Ca3NP (Pm-3m): calculated and measured properties

Lattice constant a: lab: 4.73 Å (diffraction) | calculated: DFT (PBEsol) 4.67 Å; DFT (PBE) 4.726 Å
Volume: lab: 21.16 Å³/atom (diffraction) | calculated: AFQMC on the volume (with the RPA's size correction) 20.95 Å³/atom; DFT (PBE) 21.08 Å³/atom; HSE06 hybrid DFT 20.79 Å³/atom; r²SCAN+rVV10 20.57 Å³/atom; DFT-LDA 19.71 Å³/atom; DFT (PBEsol) 20.37 Å³/atom; MACE-MPA-0 (machine-learned potential) 21.31 Å³/atom; SevenNet-0 (machine-learned potential) 20.87 Å³/atom; PBE+D3 20.45 Å³/atom; r2SCAN meta-GGA 20.75 Å³/atom; AFQMC on the volume (with the RPA's size correction and r²SCAN's curve) 20.95 Å³/atom